Computed values

Ge4N4OS [Cm], +2% uniaxial strain along [010] | PBE+D3 | CBM effective mass 0.29 m0
H6MgTl2Zn [Fm-3m], +2.4% biaxial strain in the (110) plane, other dimensions held | PET-MAD-S 1.6 (machine-learned potential) | energy relative to the unstrained structure 4.870 meV per atom | ⟨σ_∥⟩ (tension positive) 2.459 GPa
Ge2Si2TiV [F222] | DFT-r2SCAN | near-Fermi-level density of states (DOS, window half-width ≈ 0.2 eV) 0.334 states/eV per atom
Si3GeSn2 [Imm2], +0.5% biaxial strain in the (001) plane | PET-OMAD-S (machine-learned potential) | average volume per atom 25.0 Å^3/atom
HfSiO4 (hafnium silicate) [P2] | DFT-r2SCAN (remark: without LO-TO splitting) | highest-frequency Γ mode without LO–TO splitting 1095 1/cm; vs lab value: HfSiO4 (I41/amd): highest zone-centre phonon 1022 cm⁻¹ (powder, Raman spectroscopy)
Ca2ZnO2Cl2 [I4/mmm], at 15 GPa | DFT-PBEsol | harmonic mean of the directional hole effective masses 0.675 m0
Al3Ga4P7 [R3m], +1% biaxial strain in the (0001) plane | PET-OMat-S (machine-learned potential) | energy relative to the unstrained structure 2.330 meV per atom | ⟨σ_∥⟩ (tension positive) 1.750 GPa
N8Si3Zr3 [Pm] | GLLB-SC (remark: doubtful) | harmonic mean of the directional hole effective masses 1.838 m0
Sn2SbAuTe5 [P3m1] | rev-vdW-DF2 | average volume per atom 29.9 Å^3/atom
Mn2Co2N [Cmmm] | DFT-PBE | a 5.720 angstrom | cell parameter along the b axis 6.473 angstrom | c-axis lattice parameter 2.807 angstrom | density ρ 7.726 g/cm^3 | average nearest-neighbor distance ⟨d_NN⟩ 1.908 angstrom
O3S3W2 [Cmm2], +1% uniaxial strain along [010] | HSE06+D3(BJ)-ATM (remark: doubtful: the step to a band edge, which was taken from another method's bands, may not hold here) | calculated energy gap 0.00 eV
Ag3Cu3In2 [Pmm2], -1% uniaxial strain along [100] | DFT-PBEsol | calculated energy gap 0.00 eV
Ca2O6SnTe [C2/m], +0.5% biaxial strain in the (001) plane | SevenNet-l3i5 (machine-learned potential) | energy relative to the unstrained structure 0.404 meV per atom | ⟨σ_∥⟩ (tension positive) 0.940 GPa
1T-HfS2 [P-3m1], +2.4% biaxial strain in the (0001) plane, other dimensions held | DFT (LDA) | calculated energy gap 0.79 eV; vs lab value: unstrained HfS2 (1T octahedral layered, P-3m1): band gap 1.96 eV
Al2AsGa2P3 [Fmm2], -1% uniaxial strain along [010] | SevenNet-l3i5 (machine-learned potential) | average volume per atom 21.3 Å^3/atom
MoW6 [R-3], +1.5% biaxial strain in the (0001) plane | DFT-PBE (remark: doubtful) | near-Fermi-level density of states (DOS, window half-width ≈ 0.2 eV) 0.453 states/eV per atom
AgAuBiPd [R-3m], at 20 GPa | DFT-PBEsol | near-Fermi-level density of states (DOS, window half-width ≈ 0.2 eV) 0.239 states/eV per atom
MoNb3O8 [Cmmm] | SCAN (remark: doubtful: the cells may be in different spin or electronic states, so their differences needn't come from the stated change) | net spin moment 0.25 Bohr magnetons per atom
ordered Sc0.6Al0.4N [Immm], -0.5% biaxial strain in the (001) plane | DFT-PBEsol | harmonic mean of the directional hole effective masses 0.395 m0 | energy relative to the unstrained structure 0.904 meV per atom | ⟨σ_∥⟩ (tension positive) -2.625 GPa
TaWN2 [P-6m2] | DFT-PBE | near-Fermi-level density of states (DOS, window half-width ≈ 0.2 eV) 0.422 states/eV per atom | Fermi-surface average of v_F 5.386 10⁵ m/s
CHfN5Zr5 [P3m1] | DFT-PBEsol | a 3.232 angstrom | c-axis lattice parameter 15.78 angstrom | density ρ 8.340 g/cm^3 | average nearest-neighbor distance ⟨d_NN⟩ 2.275 angstrom | min. Hf–1NN distance 2.261 angstrom | longest Hf bond length in the first coordination shell 2.288 angstrom
BGa2P4Sc [Pm] | DFT (LDA) (remark: doubtful: it includes the strain energy of another functional's geometry) | E_form -0.29 eV atom⁻¹
GeO4Ti [F-43m], -1.5% biaxial strain in the (001) plane | DFT-PBE | average volume per atom 23.0 Å^3/atom
ClNi2P [P-4m2] | PET-OMat-S (machine-learned potential) | bulk modulus 78 GPa